Simulation summary

Compound, Symmetry, System, Method, Remark, Highest zone-center phonon frequency [cm-1], measured
yttrium scandium oxide YSc3O8, No. 8, -, PBEsol, without LO-TO splitting, 931, -
intermetallic CaFe2Al3, No. 123, -, HISS, without LO-TO splitting, 327, -
ordered Ca2AsCl0.5Br0.5, No. 10, -, r2SCAN, without LO-TO splitting, 250, -
copper metasilicate, No. 51, -, r2SCAN+D3(BJ), not the ground state; without LO-TO splitting, 1093, -
intermetallic ScRhAu2, No. 123, "+3% strain along the [110] axis, no transverse cell relaxation", PBEsol, without LO-TO splitting, 217, -
Ru3Al, Fm-3m, -, PBEsol, without LO-TO splitting, 310, -
Ti2Ag, I4/mmm, -, EAM (force field), without LO-TO splitting, 242, -
AgAuCuTaTe4, P222, -, PET-MAD-S 1.6 (machine-learned potential), without LO-TO splitting, 208, -
ordered Hf0.5Ti0.5Ge0.5Si1.5, No. 5, -, PET-OMat-S (machine-learned potential), without LO-TO splitting, 368, -
ordered CsBaAs0.5Sb0.5, No. 99, -, r2SCAN, without LO-TO splitting, 116, -
intermetallic AlNb2W3, No. 123, -, PET-MAD-S 1.6 (machine-learned potential), without LO-TO splitting, 325, -
alpha-beryllia, -, 6 GPa, r2SCAN, without LO-TO splitting, 908, "BeO (bromellite, P63mc) at ambient pressure: highest zone-centre phonon = 1097 cm⁻¹ (Raman)"
TaSiP, No. 129, -, HSE06, without LO-TO splitting, 473, -
KAg2PO4, No. 121, -, PBEsol, without LO-TO splitting, 948, -
3R-copper indium oxide, -, +3.6% [0001]/[1-100] shear strain, SOGGA, without LO-TO splitting, 657, "unstrained CuInO2 (3-layer polytype, R-3m): highest zone-centre phonon = 678 cm⁻¹ (powder, Raman)"
potassium bismuth selenide KBiSe2, No. 160, 6 GPa, r2SCAN, without LO-TO splitting, 188, -
cesium zinc gallium selenide CsZn2GaSe4, No. 23, -, LDA, without LO-TO splitting, 340, -
tungsten diphosphide, No. 12, -, PBEsol, without LO-TO splitting, 490, "highest zone-centre phonon = 508 cm⁻¹ (single crystal, Raman scattering)"
Sr6S5Se, No. 12, "(001) biaxial strain, ε = +1.5%", MACE-MPA-0 (machine-learned potential), without LO-TO splitting, 212, -
high-pressure clinoenstatite (magnesium metasilicate), -, "(001) plane strained biaxially by -2.25%, remaining dimensions unchanged", PET-OMat-S (machine-learned potential), without LO-TO splitting, 1060, "unstrained MgSiO3 (R-3): highest zone-centre phonon = 802 cm⁻¹ (powder, 293 K, Raman spectroscopy)"
intermetallic TaPt2, No. 71, -, HSEsol, without LO-TO splitting, 179, -
zinc antimonide ZnSb2, No. 98, in the CdSb2 lattice, PET-OMat-S (machine-learned potential), without LO-TO splitting, 154, -
Ga2AlP2As, P-3m1, at 6 GPa, r2SCAN, without LO-TO splitting, 312, -
ordered Ga0.6Al0.4N, No. 119, 4 GPa, r2SCAN, without LO-TO splitting, 818, -